DFT results

crystal  space group  system  functional  remark  κ$_{L}$ along the c axis at 300 K [W m⁻¹ K⁻¹]  expt.
hexagonal MoTe$_{2}$  -  -  r²SCAN+rVV10  doubtful  2.428  thermal conductivity 2.5 W/(m K) (single crystal, along c, 300 K, TDTR)
trigonal AlB$_{2}$N$_{3}$  #156  2.5 GPa  r²SCAN  doubtful: two programs disagree under PBEsol  92.32  -
trigonal GaAl$_{5}$Sb$_{3}$As$_{3}$  #156  -  r²SCAN  doubtful  19.92  -
B5P2As2Sb  R3m  -  PBEsol  doubtful  75.92  -
rhombohedral InSc$_{3}$O$_{6}$  #148  -  PBEsol  doubtful  6.802  -
trigonal Cd$_{2}$Hg$_{3}$Zn$_{3}$Se$_{8}$  #156  -  PBEsol  doubtful  0.649  -
tetragonal MgCd$_{4}$O$_{5}$  #82  -  PBEsol  doubtful  6.915  -
In3Al2SbAs4  R3m  -  PBEsol  doubtful: two programs disagree under PBEsol  3.667  -
rhombohedral CdHgZn$_{2}$Te$_{4}$  #160  -  r²SCAN  doubtful  1.079  -
tetragonal CdHgS$_{2}$  #115  -  r²SCAN  -  1.108  -
trigonal Al$_{4}$As$_{3}$Sb  #156  -  r²SCAN  doubtful  30.29  -
trigonal Ga$_{2}$PBi  #156  -  r²SCAN  doubtful; metallic, and in good metals electrons carry most of the heat; the lattice part leaves out scattering by electrons, so may be too high  7.888  -